First-principles data

| Formula | Symmetry | Case | Theory | Remark | Result | experiment |
|---|---|---|---|---|---|---|
| SnSeN2S | I-4m2 | - | DFT-PBE | without LO-TO splitting | top optical phonon 560 cm-1 | - |
| D022 Pt3V | I4/mmm, no. 139 | -3% uniaxial strain along [110] | SCAN | - | density of states within about 0.2 eV of the Fermi level 0.744 states/eV per atom; mean Fermi velocity 4.170 10⁵ m/s; spin polarisation near the Fermi level 28.67 %; largest spin moment on one atom 1.147 μB | unstrained Pt3V (phase not stated): ordered moment = 1 μB (for V, 1.7 K, atomically ordered) |
| high quartz (SiO2) | - | - | PET-OMat-S (machine-learned potential) | - | volume 14.0 Å³/atom | volume = 13.23 Å³/atom (diffraction) |
| InScY2N4 | R3m, no. 160 | - | PET-OMat-S (machine-learned potential) | - | bulk modulus 162 GPa | - |
| Al5W | P6322, no. 182 | -0.8% uniaxial strain along [0001] | DFT (LDA) | - | density of states within about 0.4 eV of the Fermi level 0.179 states/eV per atom; energy relative to the unstrained cell 0.792 meV/atom; uniaxial stress, positive in tension -2.247 GPa | - |
| Mo2S3Se | - | isolated sheet, -2.4% biaxial strain in its plane | DFT-PBEsol | doubtful | electron affinity 4.19 eV | - |
| Ta4HfC2N3 | R3m, no. 160 | at 8 GPa | DFT-PBE | - | calculated band gap 0.00 eV | - |
| zinc-blende GaN | - | - | MACE-MPA-0 (machine-learned potential) | - | volume 11.7 Å³/atom | GaN (P63mc): volume = 11.52 Å³/atom (diffraction) |
| NbBiSe4 | P-6m2, no. 187 | - | PBE+D3(BJ) | - | lattice constant a 3.566 Å; lattice constant c 13.09 Å; density 7.116 g/cm³; mean distance to the nearest neighbour 2.755 Å; shortest distance from Se to its first shell of neighbours 2.628 Å; longest distance from Se to its first shell of neighbours 2.883 Å | - |
| AlB3N4 | Imm2, no. 44 | at 4.5 GPa | PBE+D3(BJ) | without LO-TO splitting | top optical phonon 1546 cm-1 | - |
| Zn3MgO4 | Amm2, no. 38 | - | HSE06@PBE | - | calculated smallest direct gap 2.975 eV | Mg0.25Zn0.75O (alloy, wurtzite, P63mc): band gap = 3.8 eV (film, 300 K, optical absorption) |
| vacancy-ordered double perovskite PtK2I6 | Fm-3m, no. 225 | - | PET-OMat-S (machine-learned potential) | - | energy of formation -0.89 eV/atom | - |
| PtLi2 | P6/mmm, no. 191 | on the lattice of Li2Zn | DFT-PBEsol | - | bulk modulus 52 GPa | - |
| rock-salt CdS | - | - | DFT-r2SCAN | - | shear modulus (Hill average) 38.62 GPa; Young's modulus (Hill average) 100.2 GPa; elastic constant C11 137.7 GPa; elastic constant C12 55.15 GPa; elastic constant C44 36.94 GPa | CdS (hexagonal, P63mc): shear modulus = 15 GPa (polycrystal, 293 K), Young's modulus = 42 GPa (293 K, polycrystal average from single-crystal data) |
| SmCoIn | Pnma | - | DFT-PBE | 4f levels left out | calculated gap between filled and empty bands at the mesh's k-points, which can be wider than the band gap (0 if under 0.1 eV) 0.00 eV | - |
| Cr4S3OBr4 | - | isolated sheet, +1% biaxial strain in its plane | DFT (LDA) | - | net moment 1.00 μB/atom | - |
| AlSc2N3 | R3, no. 146 | - | rVV10 | - | mean electron mass 0.82 m_e | - |
| PtLa2O4 | Fmmm, no. 69 | on the lattice of La2NiO4 | DFT-PBE | - | calculated band gap 0.00 eV | - |
| CrBaSb2 | I4/mmm, no. 139 | -2.25% uniaxial strain along [001], other dimensions held | SevenNet-0 (machine-learned potential) | - | energy relative to the unstrained cell 2.334 meV/atom; uniaxial stress, positive in tension -1.167 GPa | - |
| Sn4Ni3Co | R3, no. 146 | - | DFT (LDA) | - | energy of formation -0.09 eV/atom | - |
| MgS | F-43m | - | revPBE | - | Poisson's ratio (Hill average) 0.330; longitudinal speed of sound in a polycrystal 6.317 km/s; transverse speed of sound in a polycrystal 3.182 km/s; elastic Debye temperature 370.3 K | - |
| MgSnZnO3 | P3m1 | - | DFT-r2SCAN | - | calculated band gap 1.31 eV | - |
| osbornite (TiN) | - | +0.75% biaxial strain in the (001) plane | DFT-PBE | - | density of states within about 0.2 eV of the Fermi level 0.436 states/eV per atom; mean Fermi velocity 6.856 10⁵ m/s; energy relative to the unstrained cell 1.933 meV/atom; mean in-plane stress, positive in tension 4.564 GPa | - |
| Bi2Se3 | - | isolated sheet | HSE06@PBE | - | electron affinity 4.81 eV | - |